Simulation summary

Crystal  Symmetry  System  Theory  Atomic volume [Å^3/atom]  measured
Zn3Mg2O5  #44  +1.5% equibiaxial strain in (010)  rigid-ion Morse (force field)  12.0  -
CsCl-type NaCl  -  -  DFT (r2SCAN)  20.7  NaCl (Fm-3m): volume = 22.42 Å³/atom (295 K, diffraction)